DFT results

formula & symmetry & system & method & remark & result & experiment \\
\hline
orthorhombic ordered Ta$_{0.5}$Nb$_{0.5}$P & Imm2 & -0.5% uniaxial strain along [010] & DFT-PBEsol & - & E(ε) − E(0) 0.350 meV per atom; uniaxial normal stress (compression negative) -1.383 GPa & - \\
Mg4H7F & Amm2 & -1.5% uniaxial strain along [010] & GW (G₀W₀@PBE) & - & theoretical smallest valence-to-conduction band gap at the same k-point 6.982 eV & - \\
MoGe & P213 & +1% biaxial strain in the (001) plane & DFT-PBEsol & - & density of states within about 0.2 eV of the Fermi energy 0.743 states/eV per atom; E(ε) − E(0) 3.864 meV per atom; average in-plane stress (tensile positive) 3.962 GPa & - \\
cubic Ba$_{2}$SnPbO$_{6}$ & Fm$\bar{3}$m & -2% biaxial strain in the (001) plane & DFT-PBE & - & atomic volume 15 Å3/atom & - \\
hexagonal TaNbCN & P$\bar{6}$ & +2% uniaxial strain along [0001] & DFT-PBE & - & density of states within about 0.4 eV of the Fermi energy 0.350 states/eV per atom; E(ε) − E(0) 7.558 meV per atom; uniaxial normal stress (compression negative) 10.35 GPa & - \\
In4NPAs2 & P-42m & at 2 GPa & DFT-r2SCAN & doubtful & density of states within about 0.2 eV of the Fermi energy 0.034 states/eV per atom & - \\
rhombohedral LaBiAl$_{2}$O$_{6}$ & R3 & - & DFT-r2SCAN & - & directional harmonic mean hole mass ⟨1/m$_{h}$*⟩⁻¹ 2.485 m_0 & - \\
monoclinic Ta$_{3}$W$_{2}$Ru$_{5}$ & P2/m & - & DFT-r2SCAN & - & density of states within about 0.2 eV of the Fermi energy 0.571 states/eV per atom & - \\
orthorhombic GeSi$_{2}$O$_{6}$ & C222 & - & DFT-PBE & - & E$_{f}$ -2.2 eV/atom & - \\
2H-GaP & - & - & GFN1-xTB (tight binding) & - & atomic volume 23 Å3/atom & GaP (F-43m): volume = 20.24 Å³/atom (diffraction) \\
tetragonal TaPd & P4/nmm & - & DFT-PBE & - & atomic volume 17 Å3/atom & - \\
gamma-Au$_{5}$Zn$_{8}$ & I$\bar{4}$3m & - & DFT-PBE & - & density 11.96 g cm⁻³; average distance from each atom to its closest neighbor 2.671 angstrom; lattice parameter a 9.427 angstrom; avg. 1NN shell distance (Au site) 2.858 angstrom & a = 9.268 Å (gamma-brass type) \\
In2PAs & R3m & +2.4% biaxial strain in the (0001) plane & DFT-PBE & doubtful: the gap is so narrow that the bands may be crossed or inverted & theoretical E$_{g}$ 0.0 eV & - \\
PbI$_{2}$ & - & sheet & DFT (LDA) & - & directional harmonic mean hole mass ⟨1/m$_{h}$*⟩⁻¹ 0.996 m_0; average in-plane Young's modulus of the sheet 14.27 N/m & - \\
cubic TiCo & Pm$\bar{3}$m & - & DFT-PBE & not the ground state; doubtful & net magnetic moment μ 0.4 Bohr magnetons per atom & - \\
monoclinic ordered MoS$_{0.25}$Se$_{1.75}$ & Pm & -2.4% uniaxial strain along [100] & rVV10 & doubtful & average electron effective mass 0.48 m_0 & - \\
trigonal Ru$_{2}$Ni & P$\bar{3}$m1 & - & PET-OMat-S (machine-learned potential) & - & atomic volume 13 Å3/atom & - \\
β-Si$_{3}$N$_{4}$ & - & +3% biaxial strain in the (11-20) plane, other dimensions held & DFT (LDA) & - & average electron effective mass 0.49 m_0 & Si3N4 (amorphous): electron mass = 0.5 m_e (film, approximate value) \\
tetragonal NaZn$_{4}$As$_{3}$ & P4/mmm & - & DFT-r2SCAN & - & atomic volume 21 Å3/atom & NaZn4As3 (R-3m): volume = 20.61 Å³/atom (200 K, diffraction) \\
Fe2CoNi & P4/mmm & at 5 GPa & DFT-PBEsol & doubtful & density of states within about 0.4 eV of the Fermi energy 1.075 states/eV per atom; spin polarization near the Fermi level -66.52 % & - \\
Fe3NiB2 & Cmcm & - & rSCAN & doubtful: it includes the strain energy of another functional's geometry & E$_{f}$ -0.2 eV/atom & - \\
monoclinic ordered Ge$_{1.5}$Si$_{1.5}$N$_{4}$ & Pm & -1.6% biaxial strain in the (001) plane & DFT-PBE & - & E(ε) − E(0) 7.500 meV per atom; average in-plane stress (tensile positive) -6.409 GPa & - \\
monoclinic ordered GeS$_{0.25}$Se$_{0.75}$ & Pm & - & rev-vdW-DF2 & - & lattice parameter a 4.373 angstrom; unit-cell parameter b 3.842 angstrom; lattice constant c 10.93 angstrom; density 5.060 g cm⁻³; average distance from each atom to its closest neighbor 2.541 angstrom; β angle of the conventional unit cell 90.33 ° & - \\
orthorhombic ordered Sc$_{0.25}$In$_{0.25}$Al$_{0.25}$Ga$_{0.25}$N & Imma & -0.8% biaxial strain in the (010) plane & LDA (VWN) & - & theoretical smallest valence-to-conduction band gap at the same k-point 2.042 eV & - \\